Calculated properties

[SevenNet-0 (machine-learned potential)] Sr4Al2TaNbO12 (I4/mmm): E_form = -3.00 eV/atom
[GGA-PBE] Ge4Pd3Pt (Pm) (remark: doubtful: it includes the strain energy of another functional's geometry): E_form = -0.44 eV/atom
[GGA-PBE] Cu3Pt (Pm-3m) (remark: doubtful: it includes the strain energy of another functional's geometry): E_form = -0.11 eV/atom; vs experiment: formation enthalpy = -43.2 kJ/mol
[PET-OMat-S (machine-learned potential)] BGaN2 (R3m): E_form = -0.48 eV/atom
[GGA-PBEsol] InO3Sc (R3c): E_form = -2.60 eV/atom
[rVV10] Bi2GeS2Te2 (R3m), free-standing 2D crystal, 1 layer: E_form = -0.18 eV/atom
[PET-OMat-S (machine-learned potential)] PtPdSe3S (P21) (remark: doubtful: it includes the strain energy of another functional's geometry): E_form = -0.26 eV/atom
[r2SCAN meta-GGA] CrGe2S3 (Immm): E_form = -0.36 eV/atom
[DFT-LDA] BiSbTe3 (R3m), sheet, 1 layer: E_form = -0.10 eV/atom
[PET-MAD-S 1.6 (machine-learned potential)] InN4Sc2Y (Pmm2): E_form = -1.56 eV/atom
[PBE+D3(BJ)] 1T-Nb2CS2 (P-3m1): E_form = -1.01 eV/atom
[GGA-PBE] tetragonal rutile stannic oxide: E_form = -1.64 eV/atom; vs experiment: formation enthalpy = -138.8 kcal/mol (rutile)
[GGA-PBE] CoSiTi (Pnma) (remark: doubtful: it includes the strain energy of another functional's geometry): E_form = -0.80 eV/atom
[vdW-DF-cx] Cd6S3Se2Te (P31m): E_form = -0.57 eV/atom
[MACE-MPA-0+D3(BJ) (machine-learned potential)] AsBi3Se6 (Cm), free-standing 2D crystal, 1 layer: E_form = -0.30 eV/atom
[LAK] MoSTe3W, free-standing 2D crystal (remark: doubtful: it includes the strain energy of another functional's geometry): E_form = -0.25 eV/atom